We ran LDA on a sheet of InVCGe (R3m) (3 layers) (remark: doubtful) and found that its work function is 4.14 eV. When neutral antisite aluminum on the nickel sublattice (Al_Ni) (site 1 of 3) in Al6CoCu2Ni3 (Amm2) (24-atom cell, from the pure elements) is calculated with BLYP (remark: doubtful: it includes the strain energy of another functional's geometry), the defect formation energy is 2.24 eV. We ran r²SCAN on a (100) slab of AsYZr (P4/nmm) (6.1 Å film) and found that its work function is 3.60 eV. When a sheet of InSbSe3 (P3m1) (2 layers) is calculated with HSE06+D3, the calculated smallest direct gap is 1.219 eV. In experiments on bulk InSbSe3 (Pnma), the band gap is 0.92 eV (optical measurement). When Bi2Mg10NiRh7 (I4/mmm) (far pair) is calculated with PET-MAD-S 1.6 (machine-learned potential), the interaction energy of the pair (negative for attraction) is -0.004 eV. When PrTe2Tl (R-3m) is calculated with PBEsol, the volume is 34.7 Å³ per atom. We ran r²SCAN on a (110) slab of GaMgNi2 (P4/mmm) (4.1 Å film) and found that its work function is 4.29 eV. We ran r²SCAN on As3P2SbSc6 (C2/m) and found that its lattice constant a is 16.91 Å, its lattice constant b is 3.876 Å and its lattice constant c is 7.794 Å. When a neutral nickel vacancy defect (Vac_Ni) in Br3CsNi (P63/mmc) (30-atom cell) is calculated with GAM, the net spin moment of the cell is 7.997 μB and the largest spin moment on one atom is 1.272 μB. We ran LDA on a (010) slab of CS5Y5 (C2/m) (8.1 Å film) and found that its calculated band gap is 0.00 eV. We ran PBEsol on a (100) film of MnAl (about 8 Å thick (on the ordered crystal's own axes), with Ga for the outermost Al) and found that its net moment is 1.24 μB per atom. We ran r²SCAN on a neutral Pd-on-Zn antisite (13-fold site) in HfPdZn4 (P4/mmm) (24-atom cell) and found that its mean outward shift of the defect site's first shell of neighbours is 0.009 Å and its largest shift of a host atom is 0.040 Å. We ran r²SCAN on Hf2Ga5 (P4/mbm) and found that its calculated band gap is 0.00 eV. When a substitutional chromium impurity at the silicon site (Cr_Si) in β1-Ni3Si (1 in 8) is calculated with PBEsol, the density of states within about 0.4 eV of the Fermi level is 0.741 states/eV per atom, the spin polarisation near the Fermi level is 15.41 %, the net spin moment of the cell is 1.66 μB and the largest spin moment on one atom is 1.471 μB. When Ba2Sr2Se3Te (I4/mmm) is calculated with PBEsol, the mean electron mass is 0.36 electron masses. When MgRhZr2 (P4mm) is calculated with PET-OMAD-S (machine-learned potential), the volume is 19.1 Å³ per atom. We ran r²SCAN+D3(BJ)-ATM on Br4I4LaSc3 (Cm) and found that its density of states within about 0.4 eV of the Fermi level is 0.752 states/eV per atom. We ran r²SCAN+SOC on GePd3 (Pnma) and found that its calculated band gap is 0.00 eV. When a substitutional cadmium impurity at the magnesium site (Cd_Mg) in Mg6NSi2 (Fm-3m) (1 in 48) is calculated with PBEsol, the density of states within about 0.4 eV of the Fermi level is 0.347 states/eV per atom. We ran PBEsol on a (110) slab of S6Sn5 (C2/m) (11.8 Å film) (remark: doubtful: the cells may differ in a second way, such as a distortion that only some of them made, so their differences needn't come from the stated change) and found that its surface energy is 0.15 J/m². When the (110) surface of NbW2Ge2Si4 (I4mm) (6.9 Å film) is calculated with r²SCAN, the surface energy is 2.13 J/m². We ran r²SCAN on a (11-20) slab of CdS (R3m) (8.2 Å film) and found that its surface energy is 0.44 J/m². We ran PBEsol on a (0001) slab of CoRu3 (P63/mmc) (8.3 Å film) and found that its work function is 5.25 eV. We ran r²SCAN on a substitutional yttrium impurity at the strontium site (Y_Sr) in BaCa3Sr2 (P4/mmm) (1 in 8) and found that its substitution energy is 0.52 eV. We ran PET-MAD-S 1.6 (machine-learned potential) on a neutral zinc vacancy defect (Vac_Zn) (site 1 of 5) in Ca2GaZn7 (P-4m2) (30-atom cell, from the pure elements) and found that its defect formation energy is 0.74 eV. When a substitutional selenium impurity at the silicon site (Se_Si) in chalcopyrite CdP2Si (1 in 8) is calculated with PET-OMat-S (machine-learned potential), the substitution energy is 2.82 eV. We ran SOGGA11 on a neutral Ge vacancy (site 6 of 6) in SnSi2Ge3 (Pmm2) (24-atom cell, from the pure elements) (remark: doubtful: it includes the strain energy of another functional's geometry) and found that its defect formation energy is 2.19 eV. We ran HSE06 on the (100) surface of TeO2 (Fdd2) (9.7 Å film) and found that its mean distance to the nearest neighbour is 1.849 Å, its distance between the film's outermost nuclei is 9.688 Å and its shortest distance between two atoms is 1.784 Å. When RhPd8 (I4/mmm) is calculated with r²SCAN, the volume is 14.8 Å³ per atom. We ran HSE06 on a substitutional carbon impurity at the fluorine site (C_F) (2-fold site) in Ag5CaF8 (I-4) (1 in 16) and found that its density of states within about 0.4 eV of the Fermi level is 0.112 states/eV per atom. When CoNi9Pt2 (P-3m1) is calculated with r²SCAN+rVV10, the calculated band gap is 0.00 eV. We ran r²SCAN on NiAs-type AlAs (P63/mmc) and found that its density of states within about 0.4 eV of the Fermi level is 0.180 states/eV per atom.